When intermetallic PtSn₄ (space group Ccce) ((001) biaxial strain, ε = +1.5%) is calculated with rev-vdW-DF2, the atomic volume is 24.6 Å³ per atom. In the lab, unstrained PtSn4 (Ccce) shows a volume of 23.39 Å³/atom (diffraction).
When ordered Sc₀.₅Ga₀.₅N (space group P4/mmm) (in the ScInN₂ lattice) is calculated with LDA, the bulk modulus is 117 GPa.
We ran RPBE on In2GaAl3N6 (space group P31m) (-2.4% uniaxial strain along [0001]) and found that its directionally averaged hole effective mass (harmonic mean) is 0.555 m0.
We ran PET-OMAD-S (machine-learned potential) on AgB₂H₈Na (space group P3m1) and found that its atomic volume is 11.2 Å³ per atom.
We ran LDA on nitratine (NNaO₃) (space group R3̄c) and found that its average electronic part of the relative permittivity is 2.314, its static refractive index n(0) averaged over directions is 1.521 and its refractive index difference ne − no is -0.232. When NNaO3 (R-3c) is measured, the refractive index is 1.5 (nitratine, at 589 nm, mean refractive index) and the size of the birefringence is 0.251 (soda-niter, single crystal, at 589 nm).
When 10H-SiC (space group P3m1) (+1% uniaxial strain along [0001]) is calculated with PBE+D3(BJ), the calculated minimum direct band gap is 3.098 eV. When unstrained SiC (3C, F-43m) is measured, the smallest direct gap is 6.0 eV (298 K).
When AlAsBSb (space group Pmm2) (under uniaxial strain of +1.5% in the [010] direction, other dimensions fixed) is calculated with PBEsol, the density of electronic states g(E) within roughly 0.2 eV on either side of the Fermi level is 0.073 states/eV per atom, the elastic strain energy is 2.175 meV atom⁻¹ and the uniaxial stress (tension positive) is 2.362 GPa.
When InSSb₃Se₃Te₂ (space group Cm) (in the BiSb₃STe₂Se₃ lattice) is calculated with PBE (remark: doubtful), the density of electronic states g(E) within roughly 0.2 eV on either side of the Fermi level is 0.069 states/eV per atom.
We ran PBEsol on ordered Sn₀.₂Ge₀.₈Se (space group Cm) and found that its a is 6.888 Å, its unit-cell parameter b is 19.93 Å, its c is 4.027 Å, its crystallographic density Dx is 5.852 g/cm3, its ⟨dNN⟩ is 2.682 Å and its conventional unit-cell parameter β is 124.3 deg.
When LuTaO4 (space group P-4m2) (at 6 GPa) is calculated with PBE0@PBE, the calculated band gap Eg is 5.20 eV.
We ran PBEsol on HfNbC2 (space group P4/mmm) (remark: without LO-TO splitting) and found that its ω_max(Γ) is 629 cm⁻¹.
We ran vdW-DF-C09 on intermetallic LiAuCuTl (space group F4̄3m) and found that its density of electronic states g(E) within roughly 0.2 eV on either side of the Fermi level is 0.267 states/eV per atom and its Fermi velocity averaged over the Fermi surface is 11.94 10⁵ m/s.